Computed values

Within r²SCAN, orthorhombic LaMoGa [Cmcm, orthorhombic] (remark: the magnetic order is undecided) is found to have a maximum on-site magnetic moment of 0.14 μ_B, a magnetisation μ0M of 0.02 T and a magnitude of the spin polarization at the Fermi level of 23 %. rhombohedral SrYMgZr₂N₅ [R3m, rhombohedral] was studied in HSE06, where its theoretical smallest direct band-gap energy Eg,dir equals 2.04 eV. Within r²SCAN, tetragonal HfV₃Al₁₂ [P4₂/mnm, tetragonal] is found to have a magnetic moment per atom of 0.06 μ_B/atom. Within r²SCAN, tetragonal LiFe₂Al [I4/mmm, tetragonal] is found to have a bulk modulus of 103 GPa. triclinic VMnIn₂ [P1̄, triclinic] was studied in r²SCAN, where its mean atomic volume equals 19.8 A^3/atom. orthorhombic GeSiSe₄ [Pmna, orthorhombic] was studied in r2SCAN+rVV10, where its formation energy from the elements equals -0.39 eV/atom. Within r²SCAN, PtAgC [P3] is found to have a magnetic moment per atom of 0.00 μ_B/atom. Within r2SCAN+DMFT at 600 K with a fixed double counting, paramagnetic, Nb2MnPd [I4/mmm] (double counting: fixed, bands: r2scan, kelvin: 600) is found to have a DMFT spectral gap in the paramagnetic state of 0.0 eV, a DFT+DMFT mass enhancement factor of 1.50, an electronic specific heat coefficient γ per formula unit from dynamical mean-field theory of 13.4 mJ/(mol K²), a largest PM-state long-lived site magnetic moment along one axis calculated with DMFT of 0.90 μ_B and a largest instantaneous local magnetic moment along one axis from DMFT of 2.18 μ_B. triclinic Sn₂GeO₄ [P1̄, triclinic] was studied in r2SCAN+rVV10, where its magnetic moment per atom equals 0.00 μ_B/atom. monoclinic Mn₂GeSi [P2₁, monoclinic] was studied in PBEsol, where its magnetic moment per atom equals 0.49 μ_B/atom. As measured, MnSi0.5Ge0.5 (alloy, B20 cubic chiral, P213) has a saturation moment per atom of 0.5 μB (high-field magnetization). Within HSE06, orthorhombic Fe₂MoO₆ [Cmc2₁, orthorhombic] is found to have a maximum on-site magnetic moment of 3.70 μ_B, a magnetisation μ0M of 0.00 T and a lowest energy among non-FM spin configurations, referenced to FM of -170 meV per magnetic atom. Within PET-MAD, harmonic, on a structure that the potential relaxed and DFT didn't, triclinic Sc₃Se₅ [P1̄, triclinic] is found to have a frequency of the softest zone-centre optic mode with a machine-learning interatomic potential (negative when imaginary) of 22 cm-1, a maximum phonon frequency at Γ from a machine-learned interatomic potential (no NAC) of 302 cm-1, a lowest phonon frequency at cell-doubling wavevectors from a machine-learning potential (negative if imaginary) of 11 cm-1, a largest imaginary phonon frequency from a machine-learning potential (given as negative, 0 if none) of 0 cm-1, a MLIP maximum phonon frequency of 313 cm-1 and a MLIP-predicted mean phonon wavenumber of 157 cm-1. The (0 1 0) surface plane of MAB phase manganese aluminum boride [Cmmm, orthorhombic] was studied in r²SCAN, where its surface energy σ equals 1.92 J m⁻². Within r²SCAN, orthorhombic Mn₅Ir₃ [Cmmm, orthorhombic] is found to have a ρ_calc of 12.80 g/cc, a signed distance to the hull of all other phases (positive above) of 5 meV/atom, a crystal binding energy relative to isolated atoms of 5.10 eV/atom and a total DOS at the Fermi energy of 0.43 per eV per atom. Within r²SCAN, triclinic Nb₂SiO₅ [P1̄, triclinic] is found to have a maximum on-site magnetic moment of 0.37 μ_B and a magnetisation μ0M of 0.06 T. Within r2SCAN+U, FeVF7 [Imma] is found to have a magnetic moment per atom of 0.00 μ_B/atom.